Computed values

Al3GaAs4 [P-43m]; PET-OMat-S+D3(BJ) (machine-learned potential); volume: 22.8 Å³/atom
Ga5AlN6 [Cm], substitutional Zn on the Ga site (site 3 of 5), Zn doping level: 10%; PBE (remark: doubtful); net spin moment of the cell: 0.107 μB; largest spin moment on one atom: 0.025 μB
ordered Mo0.5W0.5Te2 [P-6m2], neutral W-on-Te antisite (next to 3 W), 24-atom supercell, elemental reference states; rev-vdW-DF2; formation energy: 4.37 eV
GaSe, substitutional Te on the Se site in a sheet, site fraction 1/18; r²SCAN (remark: doubtful); substitution energy: 0.61 eV
ordered LuSe0.75S0.25 [Pm-3m]; r²SCAN; volume: 21.4 Å³/atom
GaAlPAs [P3m1]; HSE06@PBE; theoretical smallest direct gap: 1.984 eV
Na3BN2 [P2_1/c], neutral B self-interstitial, simulation box of 24 atoms; PBE0@PBE; theoretical gap between filled and empty levels: 2.246 eV; net spin moment of the cell: 1 μB; largest spin moment on one atom: 0.082 μB
HfNbC2 [P4/mmm]; r²SCAN; density of states within about 0.2 eV of the Fermi level: 0.281 states/eV per atom; mean Fermi velocity: 7.493 10⁵ m/s
Co3NiSi8 [I4/mmm], Cu substituting for Ni, 1 in 4; PBE; density of states within about 0.4 eV of the Fermi level: 0.251 states/eV per atom
wurtzite InN; r²SCAN; volume: 15.6 Å³/atom; vs measured: volume 15.39 Å³/atom (diffraction)
ZrSnS4 [P2/m], two-dimensional crystal, 2 ML; PBE+D3(BJ); ionization energy: 6.56 eV
hexagonal graphite (C), Si on a lattice site (site 1 of 2), site fraction 1/36; rev-vdW-DF2 (remark: doubtful); substitution energy: 3.93 eV
zinc-blende CdTe [F-43m], (110) surface, 7.0 Å film; RPBE (remark: doubtful: it includes the strain energy of another functional's geometry); surface energy: 0.14 J/m2
(11-20)-oriented Sb2InP3 surface [P-6m2], t_film = 6.9 Å; PBEsol; mean distance to the nearest neighbour: 2.501 Å; distance between the film's outermost nuclei: 4.655 Å; shortest distance between two atoms: 2.304 Å
CaAg [Cmcm], (010) surface, 5.7 Å film; r²SCAN (remark: doubtful); density of states within about 0.2 eV of the Fermi level: 0.710 states/eV per atom
(11-20)-oriented ordered Mg0.25Zn0.75O surface [R3m], t_film = 8.1 Å; LDA; theoretical band gap: 1.52 eV; vs measured: Mg0.25Zn0.75O (alloy, wurtzite, P63mc): band gap 3.8 eV (film, 300 K, optical absorption)
(11-20)-oriented Li2NbBiO6 surface [R-3], t_film = 10.5 Å; HSE06@PBE; ionization energy: 8.39 eV
TiCrC2 [R-3m], neutral C self-interstitial, 28-atom supercell, elemental reference states; PBEsol; formation energy: 3.29 eV
guanajuatite (Bi2Se3), (100) slab, t_film = 17.5 Å; PBE+D3(BJ); ionization energy: 5.34 eV
ordered MgSn0.5Si0.5N2 [I-4]; PBEsol (remark: without LO-TO splitting); highest zone-center phonon frequency: 768 cm-1
L12 MgAg3 [Pm-3m], (111) surface, 4.7 Å film; r²SCAN; theoretical band gap: 0.00 eV
CsSbP2O8 [P-3], substitutional N on the O site (4-fold site), N doping level: 4.17%; PBEsol; net spin moment of the cell: 1 μB; largest spin moment on one atom: 0.540 μB
tetragonal BaTiO3, neutral vacancy on the Ti sublattice, simulation box of 30 atoms; revPBE; net spin moment of the cell: 4 μB; largest spin moment on one atom: 0.528 μB
SrAg2Ge2 [I4/mmm]; r²SCAN; lattice constant a: 4.459 Å; lattice constant c: 10.80 Å; vs measured: a = 4.45, c = 10.85 Å (single crystal, single-crystal X-ray diffraction)
Tc, (0001)-oriented film, around 9 angstroms thick, outermost technetium swapped out for tungsten; PBE; work function: 5.21 eV
calcite CaCO3 [R-3c], substitutional F on the O site, site fraction 1/24; HSE06@PBE; theoretical widest gap near the Fermi level: 5.033 eV; theoretical gap between filled and empty levels: 1.922 eV; net spin moment of the cell: 1 μB; largest spin moment on one atom: 0.269 μB
LiCuIn4 [I422]; PBE; lattice constant a: 6.721 Å; lattice constant c: 5.609 Å; density: 6.944 g/cm³; mean distance to the nearest neighbour: 2.850 Å; shortest distance between two atoms: 2.804 Å
(001)-oriented LuGaO3 surface [C2/m], t_film = 17.9 Å; PBEsol; electron affinity: 4.76 eV
ordered Cd0.25Zn0.75O [P3m1], substitutional N on the O site (site 2 of 4), site fraction 1/16; PBEsol; lattice constant a: 3.288 Å; lattice constant c: 10.96 Å; mean distance from the doped site to its 4 nearest neighbours: 1.945 Å; change in volume per atom: -0.223 %
FeCo [Pm-3m]; PBEsol; density: 8.707 g/cm³; mean distance to the nearest neighbour: 2.423 Å; mean distance from Fe to its 8 nearest neighbours: 2.423 Å; mean distance from Co to its 8 nearest neighbours: 2.423 Å; vs measured: density 8.23 g/cm³ (wairauite, calculated from X-ray cell)
(11-20)-oriented BaSi2 surface [P6/mmm], t_film = 6.2 Å; PBEsol; density of states within about 0.2 eV of the Fermi level: 0.471 states/eV per atom
SrCu2Ge2 [I4/mmm]; MACE-MPA-0 (machine-learned potential); formation energy: -0.37 eV/atom